DFT results

formula; symmetry; case; theory; result; lab value
Pd; Im-3m; -; EAM (force field); atomic volume 15 Å³ per atom; Pd (Fm-3m): volume = 14.71 Å³/atom (diffraction)
Hg3ZnSe2S2; Pm; -; PBEsol; bulk modulus B_0 58 GPa; -
LiFe6Si4; R-3m; -; PET-OMat-S (machine-learned potential); atomic volume 12 Å³ per atom; -
HfTiRuCu (110) surface; P4mm, tetragonal; 4.4 Å film; PBEsol; WF 4.1 eV; -
CsCuCl2Br (100) surface; Cmcm, orthorhombic; 14.5 Å film; r2SCAN; WF 5.6 eV; -
LaAgO2 (11-20) surface; R-3m, rhombohedral; 7.6 Å film; HSE06@PBE; calculated E_g^dir 4.036 eV; -
LiAlS2; C2, monoclinic; -; PBE+D3(BJ); static relative permittivity 7; -
zircon-type BNbO4; -; neutral missing oxygen atom, 36-atom cell; LDA; "average outward movement of the atoms coordinating the defect site 0.145 Å; maximum host-atom displacement 0.148 Å"; -
TiNiGe2 (100) surface; Pmn2_1, orthorhombic; 7.8 Å film; PET-OMat-S (machine-learned potential); surface energy γ 1.1 J m⁻²; -
SnGe2SSe2 (11-20) surface; P3m1, trigonal; 4.0 Å film; PBEsol; surface energy γ 0.2 J m⁻²; -
C49 HfGe2; -; bismuth-for-germanium substitution (6-fold site), 5% Bi; PBE; DOS near E_F (about ±0.4 eV) 0.333 states/eV per atom; -
HfPtSe2Te2; P3m1, trigonal; neutral missing hafnium atom, 24-atom cell; r²SCAN+D3(BJ); "average outward movement of the atoms coordinating the defect site 0.102 Å; maximum host-atom displacement 0.370 Å"; -